Computed values

[mBEEF] trigonal GaAl2N3 [#156], under 4.5 GPa: theoretical direct band gap = 3.760 eV [measured: GaAl2N3 (alloy, P63mc): band gap = 4.87 eV (film, optical transmittance and reflectance)]
[DD-RSH-CAM] tetragonal CsKNa2Te2 [#99], (110) biaxial strain, ε∥ = +2.4%, ε⊥ = 0: theoretical direct band gap = 3.406 eV
[evGW0@PBEsol] cubic Na6OTe2 [#225]: theoretical direct band gap = 1.830 eV
[r²SCAN+D4] fluorite-type MgF2 [#225]: theoretical direct band gap = 8.079 eV [measured: MgF2 (P42/mnm): band gap = 12.0 eV]
[DFT-r2SCAN] tetragonal Ga4P2AsSb [#115]: theoretical direct band gap = 0.876 eV
[GW (G0W0@HSE06)] monoclinic ordered Hg0.5Zn0.5Se [#8]: theoretical direct band gap = 1.064 eV
[DD-r²SCANH] tetragonal Ba2LaTaO6 [#87]: theoretical direct band gap = 6.166 eV
[DFT-HSE06] rhombohedral Mg2Cd3SSe4 [#160], under biaxial strain of -0.75% in the (0001) plane: theoretical direct band gap = 2.018 eV
[DFT-HSE06] tetragonal YNbO4 [#141], shear strain of +1.5% between the [100] and [001] directions: theoretical direct band gap = 5.649 eV [measured: unstrained YNbO4 (monoclinic fergusonite, C2/c): band gap = 4.56 eV (powder, 300 K, diffuse reflectance)]
[DFT-HSE06] tetragonal Ga4AsPSb2 [#82], uniaxial strain ε = +1% along [100]: theoretical direct band gap = 1.182 eV, strain energy Es = 0.622 meV atom⁻¹, axial stress under uniaxial loading (tensile positive) = 0.804 GPa
[evGW@r²SCAN] trigonal Sc3GaAl2N6 [#156], same cell size and shape as In3GaAl2N6: theoretical direct band gap = 4.607 eV
[DD-PBE0] rhombohedral ScIn2AlN4 [#166], under biaxial strain of +3.6% in the (0001) plane: theoretical direct band gap = 2.309 eV
[DFT-r2SCAN] rhombohedral CdZnSn2O6 [#146]: theoretical direct band gap = 2.056 eV
[MVS] Ba2Y2O5 [C2/m]: theoretical direct band gap = 3.641 eV
[DFT-HSE06] trigonal TlAlPAs [#156], same cell size and shape as InAlPAs: theoretical direct band gap = 0.656 eV
[QSGW] rutile SnO2 [P42/mnm], +2.4% uniaxial strain along [001]: theoretical direct band gap = 3.696 eV [measured: unstrained SnO2 (tetragonal, P42/mnm): band gap = 3.6 eV]